compound & symmetry & case & method & result & experimental value \\
\hline
monoclinic Pd$_{5}$Ni$_{3}$Te & C2/m & double counting: fixed, bands: pbesol, kelvin: 600 & PBEsol+DMFT at 600 K with a fixed double counting, paramagnetic & DMFT bandgap E$_{g}$ in the PM phase 0.0 eV; effective mass enhancement from dynamical mean-field theory 2.46; DMFT electronic specific heat coefficient per formula unit 93.4 mJ/(mol K²); largest PM-state long-lived site magnetic moment along one axis calculated with DMFT 0.59 μ_B; largest single-axis instantaneous local moment from dynamical mean-field theory 1.06 μ_B & - \\
tetragonal Al$_{8}$Mn$_{4}$Y & I4/mmm & double counting: fixed, kelvin: 600 & r2SCAN+DMFT at 600 K with a fixed double counting, paramagnetic & DMFT bandgap E$_{g}$ in the PM phase 0.0 eV; largest single-axis instantaneous local moment from dynamical mean-field theory 2.21 μ_B & - \\
monoclinic CoNiS$_{4}$ & P2$_{1}$/c & double counting: fixed, bands: pbesol, kelvin: 600 & PBEsol+DMFT at 600 K with a fixed double counting, paramagnetic & DMFT bandgap E$_{g}$ in the PM phase 0.0 eV; effective mass enhancement from dynamical mean-field theory 2.17; DMFT electronic specific heat coefficient per formula unit 25.9 mJ/(mol K²); largest PM-state long-lived site magnetic moment along one axis calculated with DMFT 0.65 μ_B; largest single-axis instantaneous local moment from dynamical mean-field theory 1.49 μ_B & - \\
hexagonal Nb$_{3}$TiTe$_{6}$ & P6$_{3}$22 & double counting: fixed, kelvin: 600 & PBEsol+DMFT at 600 K with a fixed double counting, paramagnetic & DMFT bandgap E$_{g}$ in the PM phase 0.0 eV; effective mass enhancement from dynamical mean-field theory 2.40; DMFT electronic specific heat coefficient per formula unit 88.2 mJ/(mol K²); largest PM-state long-lived site magnetic moment along one axis calculated with DMFT 1.20 μ_B; largest single-axis instantaneous local moment from dynamical mean-field theory 1.83 μ_B & - \\
rhombohedral Cr$_{4}$NbC$_{3}$ & R$\bar{3}$m & double counting: fixed, bands: pbesol, kelvin: 600 & PBEsol+DMFT at 600 K with a fixed double counting, paramagnetic & DMFT bandgap E$_{g}$ in the PM phase 0.0 eV; effective mass enhancement from dynamical mean-field theory 1.74; DMFT electronic specific heat coefficient per formula unit 28.9 mJ/(mol K²); largest PM-state long-lived site magnetic moment along one axis calculated with DMFT 0.74 μ_B; largest single-axis instantaneous local moment from dynamical mean-field theory 2.19 μ_B & - \\
NiAl5Si2P8 & I-4m2 & double counting: fixed, bands: pbesol, kelvin: 600 & PBEsol+DMFT at 600 K with a fixed double counting, paramagnetic & DMFT bandgap E$_{g}$ in the PM phase 0.0 eV; effective mass enhancement from dynamical mean-field theory 1.82; DMFT electronic specific heat coefficient per formula unit 23.7 mJ/(mol K²); largest PM-state long-lived site magnetic moment along one axis calculated with DMFT 0.40 μ_B; largest single-axis instantaneous local moment from dynamical mean-field theory 1.00 μ_B & - \\
rhombohedral TiPd$_{6}$BaSe$_{2}$S$_{6}$ & R$\bar{3}$ & double counting: fixed, bands: pbesol, kelvin: 600 & PBEsol+DMFT at 600 K with a fixed double counting, paramagnetic & DMFT bandgap E$_{g}$ in the PM phase 0.0 eV; effective mass enhancement from dynamical mean-field theory 1.27; DMFT electronic specific heat coefficient per formula unit 30.6 mJ/(mol K²); largest PM-state long-lived site magnetic moment along one axis calculated with DMFT 0.54 μ_B; largest single-axis instantaneous local moment from dynamical mean-field theory 1.47 μ_B & - \\
cubic PdIrCo$_{6}$ & Fm$\bar{3}$m & double counting: fixed, bands: pbesol, kelvin: 600 & PBEsol+DMFT at 600 K with a fixed double counting, paramagnetic & DMFT bandgap E$_{g}$ in the PM phase 0.0 eV; effective mass enhancement from dynamical mean-field theory 2.30; DMFT electronic specific heat coefficient per formula unit 119.8 mJ/(mol K²); largest PM-state long-lived site magnetic moment along one axis calculated with DMFT 0.90 μ_B; largest single-axis instantaneous local moment from dynamical mean-field theory 1.68 μ_B & - \\
rhombohedral Cu$_{3}$NiCo & R3m & double counting: fixed, bands: pbesol, kelvin: 300 & PBEsol+DMFT at 300 K with a fixed double counting, paramagnetic & DMFT bandgap E$_{g}$ in the PM phase 0.0 eV; effective mass enhancement from dynamical mean-field theory 2.70; DMFT electronic specific heat coefficient per formula unit 56.5 mJ/(mol K²); largest PM-state long-lived site magnetic moment along one axis calculated with DMFT 0.80 μ_B; largest single-axis instantaneous local moment from dynamical mean-field theory 1.65 μ_B & - \\
trigonal Al$_{3}$Zn$_{2}$Ni$_{4}$Fe$_{2}$Ti & P$\bar{3}$m1 & double counting: fixed, bands: pbesol, kelvin: 600 & PBEsol+DMFT at 600 K with a fixed double counting, paramagnetic & DMFT bandgap E$_{g}$ in the PM phase 0.0 eV; effective mass enhancement from dynamical mean-field theory 1.42; DMFT electronic specific heat coefficient per formula unit 33.2 mJ/(mol K²); largest PM-state long-lived site magnetic moment along one axis calculated with DMFT 0.43 μ_B; largest single-axis instantaneous local moment from dynamical mean-field theory 1.73 μ_B & - \\
hexagonal Co$_{3}$Ta & P6$_{3}$/mmc & double counting: fixed, bands: r2scan, kelvin: 600 & r2SCAN+DMFT at 600 K with a fixed double counting, paramagnetic & DMFT bandgap E$_{g}$ in the PM phase 0.0 eV; effective mass enhancement from dynamical mean-field theory 1.40; DMFT electronic specific heat coefficient per formula unit 10.3 mJ/(mol K²); DMFT persistent local moment 0.20 μ_B; largest single-axis instantaneous local moment from dynamical mean-field theory 1.41 μ_B & - \\
CrB2 & R-3m & double counting: fixed, bands: r2scan, kelvin: 600 & r2SCAN+DMFT at 600 K with a fixed double counting, paramagnetic & DMFT bandgap E$_{g}$ in the PM phase 0.0 eV; largest PM-state long-lived site magnetic moment along one axis calculated with DMFT 1.05 μ_B; largest single-axis instantaneous local moment from dynamical mean-field theory 2.12 μ_B & CrB2 (P6/mmm): band gap 0 eV (a metal, no gap) \\
orthorhombic CoMnSi & Pnma & double counting: fixed, bands: r2scan, kelvin: 600 & r2SCAN+DMFT at 600 K with a fixed double counting, paramagnetic & DMFT bandgap E$_{g}$ in the PM phase 0.0 eV & - \\
FeNb15O11 & P4/mmm & double counting: following, bands: pbesol, kelvin: 600 & PBEsol+DMFT at 600 K, paramagnetic & DMFT bandgap E$_{g}$ in the PM phase 0.0 eV; effective mass enhancement from dynamical mean-field theory 1.34; DMFT electronic specific heat coefficient per formula unit 47.2 mJ/(mol K²); DMFT persistent local moment 0.79 μ_B; instantaneous local moment from dynamical mean-field theory 1.87 μ_B & - \\
orthorhombic Co$_{4}$ThLaB$_{4}$ & F222 & - & r2SCAN+DMFT at 600 K with a fixed double counting, paramagnetic & DMFT bandgap E$_{g}$ in the PM phase 0.0 eV; effective mass enhancement from dynamical mean-field theory 1.13; DMFT electronic specific heat coefficient per formula unit 11.2 mJ/(mol K²); largest single-axis instantaneous local moment from dynamical mean-field theory 1.39 μ_B; largest PM-state long-lived site magnetic moment along one axis calculated with DMFT 0.07 μ_B & - \\
cubic Sn$_{4}$Pd$_{4}$Fe$_{3}$Ti$_{4}$ & P$\bar{4}$3m & double counting: fixed, bands: r2scan, kelvin: 600 & r2SCAN+DMFT at 600 K with a fixed double counting, paramagnetic & DMFT bandgap E$_{g}$ in the PM phase 0.0 eV; largest single-axis instantaneous local moment from dynamical mean-field theory 2.19 μ_B & - \\
tetragonal Rh$_{2}$Fe$_{4}$Y$_{3}$Ge$_{2}$Si$_{4}$ & I4/mmm & double counting: fixed, bands: pbesol, kelvin: 600 & PBEsol+DMFT at 600 K with a fixed double counting, paramagnetic & DMFT bandgap E$_{g}$ in the PM phase 0.0 eV; effective mass enhancement from dynamical mean-field theory 2.70; DMFT electronic specific heat coefficient per formula unit 101.0 mJ/(mol K²); largest PM-state long-lived site magnetic moment along one axis calculated with DMFT 1.40 μ_B; largest single-axis instantaneous local moment from dynamical mean-field theory 2.15 μ_B & - \\
MnBe3 & Pm-3m & double counting: fixed, bands: pbesol, kelvin: 600 & PBEsol+DMFT at 600 K with a fixed double counting, paramagnetic & DMFT bandgap E$_{g}$ in the PM phase 0.0 eV; effective mass enhancement from dynamical mean-field theory 2.54; DMFT electronic specific heat coefficient per formula unit 34.9 mJ/(mol K²); largest PM-state long-lived site magnetic moment along one axis calculated with DMFT 0.89 μ_B; largest single-axis instantaneous local moment from dynamical mean-field theory 1.92 μ_B & - \\
cubic GaFe & Pm$\bar{3}$m & double counting: fixed, bands: r2scan, kelvin: 600 & r2SCAN+DMFT at 600 K with a fixed double counting, paramagnetic & DMFT bandgap E$_{g}$ in the PM phase 0.0 eV; largest PM-state long-lived site magnetic moment along one axis calculated with DMFT 0.63 μ_B; largest single-axis instantaneous local moment from dynamical mean-field theory 1.80 μ_B & - \\
tetragonal V$_{4}$LaBaAs$_{4}$ & P4/mmm & u: 6.1, j: 0.8, double counting: fixed, bands: pbesol, kelvin: 750 & PBEsol+DMFT at 750 K with U = 6.1 eV, J = 0.8 eV and a fixed double counting, paramagnetic & DMFT bandgap E$_{g}$ in the PM phase 0.0 eV; effective mass enhancement from dynamical mean-field theory 2.39; DMFT electronic specific heat coefficient per formula unit 53.2 mJ/(mol K²); largest PM-state long-lived site magnetic moment along one axis calculated with DMFT 1.29 μ_B; largest single-axis instantaneous local moment from dynamical mean-field theory 2.34 μ_B & - \\
tetragonal CrMo$_{2}$B$_{2}$ & P4/mbm & double counting: fixed, kelvin: 600 & PBEsol+DMFT at 600 K with a fixed double counting, paramagnetic & DMFT bandgap E$_{g}$ in the PM phase 0.0 eV; effective mass enhancement from dynamical mean-field theory 1.30; DMFT electronic specific heat coefficient per formula unit 10.4 mJ/(mol K²); DMFT persistent local moment 0.50 μ_B; instantaneous local moment from dynamical mean-field theory 1.98 μ_B & - \\
NaYV2O6 & Pmn21 & double counting: following, bands: r2scan, kelvin: 600 & r2SCAN+DMFT at 600 K, paramagnetic & DMFT bandgap E$_{g}$ in the PM phase 0.0 eV; largest PM-state long-lived site magnetic moment along one axis calculated with DMFT 0.50 μ_B; largest single-axis instantaneous local moment from dynamical mean-field theory 1.56 μ_B & - \\
rhombohedral Ru$_{3}$CoLu$_{2}$ & R$\bar{3}$m & - & PBEsol+DMFT at 600 K with a fixed double counting, paramagnetic & DMFT bandgap E$_{g}$ in the PM phase 0.0 eV; effective mass enhancement from dynamical mean-field theory 1.37; DMFT electronic specific heat coefficient per formula unit 19.7 mJ/(mol K²); largest single-axis instantaneous local moment from dynamical mean-field theory 1.55 μ_B; largest PM-state long-lived site magnetic moment along one axis calculated with DMFT 0.45 μ_B & - \\
tetragonal ZnPd$_{2}$FeP & P4/nmm & double counting: fixed, bands: pbesol, kelvin: 600 & PBEsol+DMFT at 600 K with a fixed double counting, paramagnetic & DMFT bandgap E$_{g}$ in the PM phase 0.0 eV; effective mass enhancement from dynamical mean-field theory 1.59; DMFT electronic specific heat coefficient per formula unit 8.8 mJ/(mol K²); largest PM-state long-lived site magnetic moment along one axis calculated with DMFT 0.67 μ_B; largest single-axis instantaneous local moment from dynamical mean-field theory 1.90 μ_B & - \\